DFT results

Q: What does DFT (PBEsol) give for the (110) surface of Fe3Ni2 (space group C2/m) (7.5 Å film)?
A: The mean nearest-neighbour (NN) spacing is 2.331 angstrom, the slab thickness between the outermost nuclei is 6.652 angstrom and the shortest nearest-neighbor distance is 2.277 angstrom.

Experimentally, CsI3 (Pnma) has a volume of 47.45 Å³/atom (diffraction).
Task: estimate the DFT (PBE) result for CsI3 (space group Pnma).
Answer: cell volume per atom 53.5 Å^3/atom

Q: What does DFT (r2SCAN) give for a (11-20)-oriented surface of InAlPSb (space group P3m1) (6.5 Å thick film)?
A: The E_vac − E_CBM is 4.32 eV.

Q: What does PBEsol+D3 give for a two-dimensional crystal of Bi2Sb2Se3Te3 (space group Pm) (number of layers: 1)?
A: The ΔHf is -0.15 eV per atom.

Task: estimate the DFT-LDA result for InGaMgO4 (space group R3m).
Answer: unit cell dimension a 3.308 angstrom and unit cell dimension c 25.01 angstrom

Task: estimate the DFT (PBEsol) result for Mg4ZrGeO8 (space group I-4).
Answer: bulk modulus B0 96 GPa

Q: What does DFT-LDA give for a (111) slab of NiSi2 (approx. thickness 9 Å, Mo instead of the outermost Si)?
A: The magnetic moment is 0.36 Bohr magnetons per atom.

Q: What does DFT (PBE) give for a neutral Cd interstitial in CdZn3O4 (space group P-4m2) (32-atom cell)?
A: The maximum atomic displacement in the host lattice is 2.290 angstrom.

Task: estimate the PW91 result for Hf2ZrC3 (space group P2/m).
Answer: density of electronic states g(E) within roughly 0.4 eV on either side of the Fermi level 0.145 states/eV per atom

Q: What does DFT (r2SCAN) give for NbMoCo4 (space group F-43m)?
A: The density of electronic states g(E) within roughly 0.4 eV on either side of the Fermi level is 1.604 states/eV per atom.

Q: What does SevenNet-0 (machine-learned potential) give for a neutral phosphorus-on-antimony antisite defect in In4SbP3 (space group P-43m) (32-atom host supercell, chemical potentials taken from the elemental phases)?
A: The E_f is -0.44 eV.

Q: What does DFT (PBE) give for Mo3Ni2 (space group C2/m)?
A: The cell volume per atom is 13.7 Å^3/atom.

Q: What does DFT (PBE) give for the (010) surface of In3PSb2 (space group Imm2) (20.1 Å film)?
A: The E_vac − E_CBM is 4.31 eV.

Q: What does DFT (r2SCAN) give for MoRe3S4Te4 (space group R3m)?
A: The unit cell dimension a is 7.138 angstrom and the unit cell dimension c is 17.86 angstrom.

Measurements on ZnGeP2 (I-42d) find a smallest direct gap of 2.37 eV (chalcopyrite, 300 K, A transition, pseudodirect material).
Task: estimate the r2SCAN+D3(BJ) result for chalcopyrite-type ZnGeP2.
Answer: calculated direct gap Eg,dir 1.608 eV

Q: What does rSCAN give for a (010)-oriented surface of WMoSi4 (space group P2_1/m) (9.0 Å thick film)?
A: The density of electronic states g(E) within roughly 0.2 eV on either side of the Fermi level is 0.407 states/eV per atom.

Task: estimate the DFT (PBEsol) result for a (11-20)-oriented surface of NaSnN (space group P6_3mc) (8.3 Å thick film).
Answer: E_vac − E_VBM 3.46 eV

Task: estimate the PET-OMat-S (machine-learned potential) result for a (110)-oriented surface of MnS (space group Fm-3m) (5.1 Å thick film).
Answer: surface formation energy 0.79 J/m^2

Q: What does DFT (PBEsol) give for Ge substituting for B in calcite-type ScBO3 (space group R-3c) (1 in 8)?
A: The net magnetic moment of the simulation cell (spin only) is 0.999 μB and the largest atomic spin magnetic moment is 0.330 μB.

Q: What does HSE06+D3(BJ) give for a (100)-oriented surface of ZrTiO4 (space group Pmn2_1) (7.8 Å thick film)?
A: The E_vac − E_VBM is 8.40 eV.

Task: estimate the PBE+D3(BJ) result for a substitutional antimony impurity at the sulfur site in PtSTe (space group P3m1) (doped with 25% antimony).
Answer: density of electronic states g(E) within roughly 0.4 eV on either side of the Fermi level 0.298 states/eV per atom

Q: What does DFT-LDA give for a two-dimensional crystal of Sn2SeS3 (space group P-3m1) (number of layers: 1)?
A: The harmonic mean of the directional hole effective masses is 0.426 m0.

Task: estimate the DFT (r2SCAN) result for a neutral oxygen vacancy (site 3 of 4) in Ga2Al2SnO8 (space group C2/m) (39-atom host supercell, chemical potentials taken from the elemental phases).
Answer: E_f 6.32 eV

Q: What does r2SCAN+rVV10 give for SnPtSe4 (space group C2/m)?
A: The me* is 0.34 m0.